Calculated properties

DFT-PBE run on Zr2CSn MAX phase in P63/mmc, Si substituting for C, 1 in 8 finished: DOS within ~0.4 eV of EF = 0.404 states/eV per atom
LDA+SOC run on AgAl in R-3m, neutral Ag vacancy, 32-atom cell finished: DOS within ~0.4 eV of EF = 0.355 states/eV per atom
PET-OMAD-S (machine-learned potential) run on InGaPSb in P3m1, No. 156, (112̄0) face, t_film = 8.4 Å finished: γ_surf = 0.28 J m-2
PBEsol+D3(BJ) run on 4H-SnS2 in P63mc, sheet, 2 layers finished: calculated band gap = 1.38 eV [experiment: bulk SnS2 (4-layer polytype, P63mc): band gap 2.22 eV (optical absorption)]
DFT-PBEsol run on α-GeTe, neutral Te monovacancy, in-plane strain: +1.6% biaxial, plane: (0001), cell size: 32 atoms, μ_Ge at the Ge-rich limit finished: E_form = 1.77 eV
DFT (LDA) run on AsN in Cmc2₁, No. 36, 2D slab, 3L finished: energy of cleavage = 0.34 J m-2
DFT-PBEsol run on Li₄PCl in R3̄m, No. 166, (112̄0) face, t_film = 10.5 Å finished: E_vac − E_CBM = 2.85 eV
DFT-PBE run on SiGe5N8 in R-3m finished: formation enthalpy = -0.10 eV per atom